1. mu-Co7Nb6 (R-3m, No. 166): r2SCAN meta-GGA magnetization M 0.78 Bohr magnetons per atom
2. Ag3In4Sn (P4mm, No. 99): r2SCAN meta-GGA density 8.452 g/cm3, mean nearest-neighbour distance 3.058 Å, unit cell dimension a 3.160 Å, c 17.73 Å, mean distance between the Ag site and its first-shell neighbors 3.099 Å
3. Al4AuCo2 (Imm2, No. 44): r2SCAN+rVV10 (remark: doubtful: it includes the strain energy of another functional's geometry) formation enthalpy -0.20 eV atom⁻¹
4. Co2Ni2PdPt5 (P2/m, No. 10), ε_[100] = +2%, uniaxial: EAM (force field) total energy per atom referenced to zero strain 3.006 meV atom⁻¹, uniaxial stress (tension positive) 3.690 GPa
5. AsMgNaO4 (I-4, No. 82): DFT (PBEsol) (remark: without LO-TO splitting) highest optical phonon frequency at Γ 827 1/cm
6. Ag3P11 (Cm, No. 8), -3% isotropic strain within the (001) plane: SCAN reciprocal of the direction-averaged inverse hole effective mass 0.356 mₑ
7. LiTiZr2O6 (I4/m): v2-sregTM D(E) averaged from about 0.2 eV below to about 0.2 eV above E_F 0.287 states/eV per atom
8. Ni2SiO4 (Fd-3m), +1% biaxial strain in the (001) plane: HSE06 hybrid DFT highest spin magnetic moment among all atomic sites 1.716 Bohr magnetons [expt.: Ni2SiO4 (Pnma): ordered moment = 2.08 μB (for Ni, the larger of two sites' moments, at 2 K, by neutron diffraction, on a powder)]